DFT results

PdCu₁₂Au₃ in P4/mmm by r2SCAN => bulk modulus 164 GPa
Co2TiSn in P63/mmc by r2SCAN => field gradient Vzz (Co) 0.44 ×10²¹ V/m², field gradient's asymmetry (Co) 0.00, quadrupole coupling size (Co) 4.49 MHz, highest NQR line (Co) 0.962 MHz, field gradient Vzz (Ti) 7.44 ×10²¹ V/m², field gradient's asymmetry (Ti) 0.00
gadolinium aluminate perovskite in Pnma by HSE06 => theoretical band gap 6.8 eV [observed: optical gap 7.08 eV (host exciton energy)]
K2Np(BO3)2 in R-3m by r2SCAN => nearest neighbours (B–O) 1.38 Å, nearest neighbours (Np–O) 2.24 Å, nearest neighbours (K–O) 2.88 Å